{"formula": "cubic calcium rhodium phosphide (CaRhP)", "sg": "P213", "xc": "r2SCAN", "K0 [GPa]": 101}
{"formula": "orthorhombic intermetallic Li2Ag5Ga", "sg": "Pbam", "xc": "r2SCAN", "K0 [GPa]": 76}
{"formula": "tetragonal ordered Cd0.2Zn0.8Te", "sg": "I-4", "xc": "r2SCAN+rVV10", "K0 [GPa]": 50}
{"formula": "rhombohedral intermetallic Ti3Co4Ga", "sg": "R-3m", "xc": "r2SCAN", "K0 [GPa]": 174}
{"formula": "LaCoN3", "sg": "P21/c", "xc": "r2SCAN", "K0 [GPa]": 60}
{"formula": "orthorhombic intermetallic Sc2TiPt3", "sg": "Immm", "xc": "r2SCAN", "K0 [GPa]": 156}
{"formula": "Bi2NiO6", "sg": "P42/mnm", "xc": "r2SCAN", "K0 [GPa]": 158}
{"formula": "TlSeS2", "sg": "P1", "xc": "r2SCAN+rVV10", "K0 [GPa]": 16}
{"formula": "MAX-phase Ti2GaN", "measured": "bulk modulus = 189 GPa (powder, synchrotron XRD in a diamond anvil cell to 50 GPa)", "xc": "r2SCAN+rVV10", "K0 [GPa]": 176}
{"formula": "Ca6GeO8", "sg": "Fm-3m", "xc": "r2SCAN", "K0 [GPa]": 116}
{"formula": "monoclinic barium gadolinium chloride (BaGdCl5)", "sg": "C2/c", "xc": "r2SCAN", "K0 [GPa]": 42}
{"formula": "Bi2MnScO6", "sg": "P-1", "xc": "r2SCAN", "K0 [GPa]": 155}
{"formula": "trigonal lanthanum silver cadmium arsenide (LaAgCdAs2)", "sg": "P3m1", "xc": "r2SCAN+rVV10", "K0 [GPa]": 73}
{"formula": "Li2FeInO4", "sg": "I-4m2", "xc": "r2SCAN+U", "K0 [GPa]": 124}
{"formula": "zircon-type ScVO4", "sg": "I41/amd", "measured": "bulk modulus = 178 GPa (zircon, 300 K, high-pressure powder XRD)", "xc": "r2SCAN+rVV10", "K0 [GPa]": 169}
{"formula": "cubic intermetallic Mo3Cr", "sg": "Fm-3m", "xc": "r2SCAN", "K0 [GPa]": 228}
{"formula": "CuTaO3", "sg": "C2/m", "xc": "r2SCAN", "K0 [GPa]": 62}
{"formula": "cubic beryllium carbide (Be2C)", "sg": "Fm-3m", "xc": "r2SCAN+rVV10", "K0 [GPa]": 208}
{"formula": "hexagonal intermetallic GdIrIn", "sg": "P-62m", "xc": "r2SCAN", "K0 [GPa]": 117}
{"formula": "Zr2NiAs", "sg": "P21/m", "xc": "r2SCAN", "K0 [GPa]": 151}
{"formula": "orthorhombic Ti3Sn", "xc": "PBEsol", "K0 [GPa]": 127}
{"formula": "triclinic bismuth copper tungsten oxide (BiCuW2O8)", "sg": "P-1", "xc": "r2SCAN+rVV10", "K0 [GPa]": 94}
{"formula": "hexagonal scandium phosphide (Sc5P3)", "sg": "P63/mcm", "xc": "r2SCAN+rVV10", "K0 [GPa]": 107}
{"formula": "cubic Sb3TeSe3", "sg": "I-43m", "xc": "r2SCAN+rVV10", "K0 [GPa]": 32}